Computed values

Compound & Space group & Case & measured & Theory & Remark & Result \\
\hline
Rh2PtIn & I4/mmm & - & - & r2SCAN+SOC & doubtful: it includes the strain energy of another functional's geometry & formation energy per atom -0.3 eV atom⁻¹ \\
La2O3 & C2/m & under -1% of biaxial strain in the (11-20) plane & unstrained La2O3 (P-3m1): band gap = 5.5 eV (optical edge) & vdW-DF-C09 & - & calculated largest spacing between adjacent energy levels near the Fermi level 3.731 eV; calculated E$_{LUMO}$ − E$_{HOMO}$ 3.731 eV \\
triclinic Pd$_{2}$LaMg$_{10}$ & P$\bar{1}$ & neutral Mg monovacancy (10-fold site), vs. pure elements, 26 atoms/cell & - & GGA-PBEsol & doubtful: it relaxed to a cell whose proportions differ from the given one's by over 8% & formation energy 0.9 eV \\
Fe2Si & P-3m1 & Mo substituting for Fe (next to 2 Fe and 6 Si), 1 in 24 & - & GGA-PBEsol & - & N(E) within ~0.4 eV of E$_{F}$ 0.733 states/eV per atom; near-E$_{F}$ spin polarization 13.07 %; total spin magnetic moment of the cell 24.73 μ_B; largest atomic spin magnetic moment 2.503 μ_B \\